Calculated properties

When orthorhombic germanium monosulfide (Pnma) is calculated with TASK, the theoretical band gap is 1.69 eV. Experiment gives it a band gap of 1.59 eV (single crystal, room-temperature absorption).
We ran hybrid DFT (HSE06) on Cs2In2O3 (P2_13) and found that its theoretical band gap is 3.65 eV.